Simulation summary

[r²SCAN+SOC] Zr₃Ba₄S₁₀ (I4/mmm, no. 139), +3% uniaxial strain along [110]: mean atomic volume = 26.9 Å^3/atom
[rVV10] C₃H₆N₈O (P2₁/c, no. 14), at 2 GPa (remark: without LO-TO splitting): highest-frequency Γ mode without LO–TO splitting = 3309 cm^-1
[PET-OMAD-S (machine-learned potential)] Sn3Ge3STe5 (Cm): B0 = 35 GPa
[PET-MAD-S 1.6 (machine-learned potential)] Pt5SSe8Te (P3m1) (remark: doubtful: it includes the strain energy of another functional's geometry): heat of formation = -0.44 eV per atom
[DFT (PBEsol)] Sn₂Cu₃Sb (P4/mmm, no. 123): mean atomic volume = 18.2 Å^3/atom
[DFT (PBEsol)] palladium monosulfide (P6₃/mmc, no. 194), +1% biaxial strain in the (0001) plane: mean atomic volume = 15.9 Å^3/atom [observed: unstrained PdS (P42/m): volume = 17.07 Å³/atom (diffraction)]
[DFT (PBEsol)] SnY₂C (P6₃/mmc, no. 194), -1.2% uniaxial strain along [11-20]: mean atomic volume = 21.7 Å^3/atom
[r²SCAN0] LiNbO3-type zinc tin trioxide: calculated bandgap energy = 4.52 eV [observed: band gap = 3.4 eV]
[DFT-LDA] CoTiP (F4̄3m, no. 216): C44 = 124.3 GPa, Voigt-Reuss-Hill Poisson ratio ν_VRH = 0.270, longitudinal wave speed cL in a polycrystal = 7.877 km/s, S-wave velocity of the polycrystalline material = 4.420 km/s, elastic Debye temperature θD = 626.3 K
[DFT (PBEsol)] Ti₂CoO₄ (Fd3̄m, no. 227) (remark: doubtful): heat of formation = -2.34 eV per atom
[DFT (PBEsol)] Cd₅MgS₆ (C222, no. 21): hole effective mass (harmonic mean over directions) = 0.351 m_e
[DFT (PBEsol)] LiZrIrSi (F-43m): me* = 0.44 m_e